DFT results

LDA run on Ni2In3 (P-3m1), +0.5% biaxial strain in the (11-20) plane finished: volume = 17.0 Å³ per atom [lab value: unstrained Ni2In3 (P-3m1): volume = 17.65 Å³/atom (diffraction)]